| Crystal | Space group | System | Method | Remark | Result | experiment |
|---|---|---|---|---|---|---|
| Nb3AsTe3 | P63/m | - | r2SCAN meta-GGA | - | net spin moment 0.00 Bohr magnetons per atom | - |
| tetragonal silver(I) iodide | - | - | r2SCAN+rVV10 | without LO-TO splitting | maximum zone-center phonon frequency (no LO-TO splitting) 124 cm-1 | AgI (P63mc): highest zone-centre phonon = 112 cm⁻¹ (nanostructure, Raman scattering) |
| brannerite-type zinc metavanadate | C2/m | - | DFT (PBEsol) | - | average volume per atom 10.9 Å³ per atom | ZnV2O6 (C2): volume = 11.07 Å³/atom (diffraction) |
| Pt₂SrBa | Pmma | - | DFT (PBEsol) | - | net spin moment 0.00 Bohr magnetons per atom | - |
| NbThN₃ | Pm3̄m | - | r2SCAN meta-GGA | - | crystallographic density D_x 9.20 g/cm³; cohesion energy 6.69 eV atom⁻¹ | - |
| Nb₂LiNaO₆ | P3̄1c | - | r2SCAN meta-GGA | - | average volume per atom 12.1 Å³ per atom | - |
| bismuth orthoborate | R3̄c | - | HSE06 hybrid DFT | - | average volume per atom 13.0 Å³ per atom | BiBO3 (P21/c): volume = 13.07 Å³/atom (diffraction) |
| Be2SiS4 | I-4 | - | HSE06 hybrid DFT | - | calculated band-gap energy 3.54 eV | - |
| Ba3PCl3 | Pm-3m | - | r2SCAN meta-GGA | - | net spin moment 0.00 Bohr magnetons per atom | - |
| half-Heusler PdScSb | - | temperature: 300 | r2SCAN meta-GGA | - | 4ph scattering rate Γ_4ph normalised by the total rate for heat-carrying modes at room temperature (BTE with r2SCAN force constants) 6 %; cutoff MFP giving half of the total lattice thermal conductivity at room temperature by the BTE with the r2SCAN meta-GGA 61.0 nm; r2SCAN isotope effect P = (κ_pure − κ_nat)/κ_nat on the lattice thermal conductivity at room temperature 3.1 % | - |
| PtPd₂TbSi | P4mm | - | DFT (PBEsol) | - | mean linear thermal expansion coefficient at room temperature (full QHA, PBEsol) 11.5 10⁻⁶/K; PBEsol thermal expansion mode cancellation ratio −α_neg/α_pos at room temperature 0.0 %; mean linear CTE mismatch vs 8 × 10⁻⁶/K (300–1000 K, PBEsol) 3.2 10⁻⁶/K | - |
| MoPbCa₂O₆ | R3 | - | HSE06 hybrid DFT | - | calculated band-gap energy 3.22 eV | - |
| YCeN₂ | I4₁/amd | - | r2SCAN meta-GGA | - | average volume per atom 15.5 Å³ per atom | - |
| InTlF₆ | R3̄ | - | r2SCAN+rVV10 | - | crystallographic density D_x 6.23 g/cm³; formation energy with respect to competing phases 40 meV/atom; cohesion energy 3.70 eV atom⁻¹ | - |
| Hf₃SrP₄ | R3̄m | - | r2SCAN meta-GGA | - | net spin moment 0.00 Bohr magnetons per atom | - |
| tetradymite-type Bi₂TeSe₂ | - | - | r2SCAN+rVV10 | - | net spin moment 0.00 Bohr magnetons per atom | - |